Crystal, Symmetry, System, observed, Method, Remark, Result
double perovskite La2LiMoO6, -, -, "volume 12.54 Å³/atom (295 K, diffraction)", r²SCAN+U, -, atomic volume 13 Å³ per atom
CuIrO4, Cmmm, (010) surface, -, r2SCAN, -, "molecular H2 adsorption energy (DFT, r2SCAN) -0.07 eV"
B20 NiSi, -, -, -, the RPA on two polymorphs (on r²SCAN's orbitals), -, RPA energy relative to the other polymorph 122 meV atom⁻¹
Sr3FeTiO7, I4mm, "neutral O vacancy, O-rich", -, r²SCAN+U, -, formation enthalpy 1.2 eV
orthorhombic Ba2O5Sb2, #62, -, -, r2SCAN, -, atomic volume 21 Å³ per atom
hexagonal Ge4Zr5, #193, (10-10) facet, -, the study of adsorption in HSE06 (starting from r²SCAN's structures), -, E_ads(O) from HSE06 -2.484 eV
beta-NaFeO2-type GeN2Zn, -, -, "band gap 3.2 eV, band gap 3.4 eV (direct)", r²SCANh, -, calculated lowest direct bandgap 3.13 eV; calculated band gap including spin-orbit coupling 3.13 eV; ρ 6.12 g/cm³
tetragonal CoSi3Th, #107, -, -, r2SCAN, -, ρ 7.63 g/cm³; energy relative to competing phases -19 meV atom⁻¹; cohesive energy per atom 5.57 eV atom⁻¹; DOS at E_F 0.31 per eV per atom
Cd3In2Se6, R3, -, -, r²SCAN+rVV10, -, net magnetization 0.0 μB/atom
triclinic BePb11Sn4Te16, #1, -, -, HSEsol, -, ρ 7.60 g/cm³; energy relative to competing phases 37 meV atom⁻¹
tetragonal Al4MgSc5, #123, -, -, r2SCAN, -, shear modulus 44 GPa; Young's modulus of elasticity 110 GPa
monoclinic Hf3NZr, #8, (001) facet, -, r2SCAN, "on the first side of (001), with the saddle 0.34 eV below the gas", activation barrier E_a for dissociative adsorption of H2(g) calculated with the r2SCAN functional 0 eV
monoclinic Mn2O6SbV, #14, -, -, r²SCAN+U, -, atomic volume 11 Å³ per atom
rhombohedral La3NiPt, #146, -, -, r2SCAN, -, ρ 8.30 g/cm³; energy relative to competing phases 33 meV atom⁻¹; cohesive energy per atom 5.05 eV atom⁻¹; DOS at E_F 0.96 per eV per atom
monoclinic FeHf3Si3, #12, (10-1) facet, -, r2SCAN, -, surface energy 2.2 J/m2
PtSiSb, Pbca, -, -, "the study of doping limits (r²SCAN, against HSE06's band edges)", -, n-type Fermi-level limit below E_C -0.49 eV; p-type doping limit relative to the valence band maximum -0.58 eV